Calculated properties

DFT-r2SCAN predicts that VNbCB (space group P3m1) has an electron-phonon resistivity at 300 K of 13.6 μΩ·cm.
DFT-PBEsol gives LiMg (space group Cmme) (2 + 2 superlattice) an electron-phonon resistivity at 300 K of 6.5 μΩ·cm.
DFT-PBEsol gives AgCuAl2 (space group Pmm2) an electron-phonon resistivity at 300 K of 8.8 μΩ·cm.
DFT-r2SCAN predicts that hexagonal close-packed lutecium has an electron-phonon resistivity at 300 K of 51.7 μΩ·cm. Measurements on it find a resistivity of 58.2 μΩ cm (polycrystal, 295 K, handbook value).
DFT-PBEsol predicts that NiCuRu (space group P3m1) has an electron-phonon resistivity at 300 K of 13.3 μΩ·cm.
DFT-PBEsol gives VMoC (space group I-4m2) an electron-phonon resistivity at 300 K of 43.9 μΩ·cm.
DFT-r2SCAN gives L12 ScIn3 an electron-phonon resistivity at 300 K of 15.4 μΩ·cm.
DFT-PBEsol predicts that copper (Cu) (space group Fm-3m) (-1.6% biaxial strain in the (001) plane) has an electron-phonon resistivity at 300 K of 1.6 μΩ·cm. Experimentally, unstrained Cu (fcc, Fm-3m) has a resistivity of 1.7 μΩ cm (298 K).
DFT-PBEsol gives Zr2HfCN2 (space group P-3m1) an electron-phonon resistivity at 300 K of 13.8 μΩ·cm.
DFT-PBEsol predicts that ε-tantalum(III) nitride (space group P-62m) (at 6 GPa) has an electron-phonon resistivity at 300 K of 10.1 μΩ·cm. When TaN (ε, P-62m) at ambient pressure is measured, the resistivity is 128 μΩ cm.
DFT-r2SCAN gives TiNbAlC (space group P-6m2) an electron-phonon resistivity at 300 K of 23.0 μΩ·cm. Experimentally, TiNbAlC (P63/mmc) has a resistivity of 78 μΩ cm (300 K).
DFT-r2SCAN predicts that alpha-zirconium (space group P6_3/mmc) has an electron-phonon resistivity at 300 K of 41.6 μΩ·cm. As measured, it has a resistivity of 40 μΩ cm (α hcp).
DFT-r2SCAN predicts that B11 ZrAg has an electron-phonon resistivity at 300 K of 16.2 μΩ·cm.
DFT-PBEsol gives fluorite-type AuGa2 an electron-phonon resistivity at 300 K of 9.6 μΩ·cm. In the lab, it shows a resistivity of 13 μΩ cm (295 K, quoted from Jan et al.).
DFT-PBEsol gives TiTaRe2 (space group P4mm) an electron-phonon resistivity at 300 K of 8.8 μΩ·cm.
DFT-r2SCAN gives face-centered cubic iridium (+5.4% shear strain between [001] and [110]) an electron-phonon resistivity at 300 K of 5.3 μΩ·cm. As measured, unstrained Ir (Fm-3m) has a resistivity of 4.71 μΩ cm (wrought metal).